Simulation summary

LAK predicts that lacunar spinel AlV$_{4}$S$_{8}$ in F$\bar{4}$3m has a lattice parameter along the a axis of 9.937 Å. As measured, it has a = 9.656 Å (X-ray powder diffraction).
HSE06+D3 predicts that cubic BaF$_{2}$ in Fm$\bar{3}$m has a lattice parameter along the a axis of 6.149 Å. Measurements on it find a = 6.2 Å (fluorite type).
BLYP predicts that K2SO4 in Pnma has a lattice parameter along the a axis of 7.679 Å, a cell length b of 5.984 Å and a c of 10.382 Å. Experiment gives K2SO4 (Pnma) a = 7.489, b = 10.073, c = 5.763 Å (orthorhombic beta-K2SO4 (olivine type), powder X-ray diffraction, on the paper's own axes).
revPBE+D3 predicts that orthorhombic BaI$_{2}$ in Pnma has a lattice parameter along the a axis of 8.807 Å, a cell length b of 5.280 Å and a c of 10.637 Å. In the lab, BaI2 (Pnma) shows a = 8.922, b = 5.304, c = 10.695 Å (diffraction, on the paper's own axes).
LDA gives Ba(IO$_{3}$)$_{2}$·H$_{2}$O in C2/c a lattice parameter along the a axis of 12.806 Å, a cell length b of 7.702 Å, a c of 8.767 Å and a β of 131.11 deg. In the lab, it shows b = 7.981 Å (single crystal, 295 K, single-crystal X-ray diffraction, on the paper's own axes).
optB86b-vdW gives uvarovite garnet Ca$_{3}$Cr$_{2}$Si$_{3}$O$_{12}$ a lattice parameter along the a axis of 12.022 Å. In experiments on it, a = 11.999 Å (garnet, 299 K, X-ray diffraction).
rev-vdW-DF2 gives intermetallic AuIn$_{2}$ in Fm$\bar{3}$m a lattice parameter along the a axis of 6.639 Å. As measured, it has a = 6.5 Å (C1 (fluorite or antifluorite type)).
HSE06+D3 predicts that SrTa2O6 in Pnma has a lattice parameter along the a axis of 10.958 Å, a cell length b of 7.579 Å and a c of 5.572 Å. Measurements on it find a = 11.013, b = 7.632, c = 5.621 Å (diffraction, on the paper's own axes).